DFT results

r2SCAN+D3(BJ) gives a sheet of WSeTe (+2% biaxial strain in its plane) (remark: doubtful) a CBM depth below vacuum of 4.31 eV.
rev-vdW-DF2 predicts that 1T-PtS2 (ε_biax = -1.2% in the (0001) plane) (remark: without LO-TO splitting) has a highest optical phonon frequency at Γ of 331 1/cm. Measurements on PtS2 (P-3m1) find a highest zone-centre phonon of 343 cm⁻¹ (film, Raman).
PBEsol predicts that CaRuO3 (Pnma) (uniaxial strain ε = +1.6% along [100]) has a N(E) within ~0.4 eV of EF of 0.669 states/eV per atom, a spin polarisation of the electronic states near the Fermi level of -13.40 %, a largest local spin magnetic moment μ_spin of 0.625 Bohr magnetons, a strain energy Es of 1.445 meV per atom and a σ_uniaxial (tensile > 0) of 2.715 GPa.
SCAN gives NbO2 (I4_1/amd) a N(E) within ~0.2 eV of EF of 0.238 states/eV per atom.
PET-OMat-S+D3(BJ) (machine-learned potential) gives BaPbTi2O6 (I4mm) (ε_biax = +0.8% in the (001) plane) a strain energy Es of 1.081 meV per atom and an average in-plane normal stress (+ tensile, − compressive) of 1.731 GPa.
LAK gives PdPtGe (Amm2) a N(E) within ~0.2 eV of EF of 0.223 states/eV per atom.
PBEsol predicts that Fe2IrNi (P2/m) (remark: not the ground state) has a V/N of 11.8 Å³ per atom.
PBE+D3(BJ) gives 2H-SnS2 (P-3m1) a computed Eg^dir of 1.700 eV. Experiment gives it a smallest direct gap of 2.88 eV (optical measurement).